compound, space group, case, functional, result, experimental value
orthorhombic ordered Mg0.5Zn0.5O, Cmmm, -, DFT-PBEsol, formation energy -2.07 eV per atom, -
rhombohedral K2Sn2O3, R-3m, -, DFT-PBEsol, density 4.092 g/cm³; mean distance to the nearest neighbour 2.309 Å; lattice constant a 6.025 Å; lattice constant c 14.08 Å; mean distance from K to its 6 nearest neighbours 2.967 Å, "density = 3.98 g/cm³ (rhombohedral), a = 6.001, c = 14.327 Å (diffraction)"
orthorhombic Li2VAlO4, Pmmn, "neutral vanadium-on-lithium antisite defect, supercell size: 32 atoms", DFT-PBEsol, mean outward shift of the defect site's first shell of neighbours 0.006 Å; largest shift of a host atom 0.139 Å, -
tetragonal ordered Mg0.5Zn0.5Se, P-4m2, -, mBJ, mean electron effective mass 0.23 electron masses, -
rock-salt AlN, -, "(001) slab, film 12.2 angstroms in thickness", DFT-PBEsol, electron affinity 1.43 eV, AlN (P63mc): electron affinity = 1.9 eV
tetragonal PdAu, P4/nmm, -, RPBE, mean Fermi velocity 3.920 10⁵ m/s, -
orthorhombic V3B4, Immm, "(100) slab, film 7.4 angstroms in thickness", DFT-PBE, work function 4.55 eV, -
rhombohedral Sn3S5Se, R3, -, PBE+D3(BJ), hole mass (harmonic mean over directions) 0.750 m_e, -